Ag₃GaAl₂ in Pmmn was studied in HSE06 hybrid DFT, where its DOS within ~0.4 eV of EF equals 0.202 states/eV per atom.

Pb₇SnS₈ in P4/mmm was studied in r2SCAN meta-GGA, where its length of lattice vector a equals 5.961 Å and its cell parameter along the c axis equals 11.92 Å.

Ca₃Ni₇Si₂ in R3̄m was studied in HSE06 hybrid DFT, where its formation enthalpy equals -0.36 eV atom⁻¹.

S substituting for N (site 1 of 5) in InAl₅N₅As in P3m1 (on 1 of 15 sublattice sites) was studied in HSE06 hybrid DFT, where its energy of substitution equals 1.85 eV.

Within GGA-PBEsol, tetragonal zircon BiVO₄ is found to have a V/N of 14.2 Å^3/atom. As measured, it has a volume of 14.63 Å³/atom (diffraction).

Within sX-LDA, RbAuSeS₂ (100) in C2/c (12.1 Å thin film) is found to have a computed energy gap of 2.02 eV.

A neutral S-on-W antisite defect (next to 6 S) in WSTe in P6̄m2 (vs. pure elements, 24 atoms/cell) was studied in DFT-LDA (remark: doubtful: it includes the strain energy of another functional's geometry), where its defect formation enthalpy ΔHf equals 4.25 eV.

Within r2SCAN meta-GGA, TaFeB (101̄0) in P6̄2m (15.3 Å thin film) is found to have a DOS within ~0.2 eV of EF of 0.468 states/eV per atom, a DOS spin polarization near EF of 34.75 % and a maximum atom-resolved spin moment of 1.994 Bohr magnetons.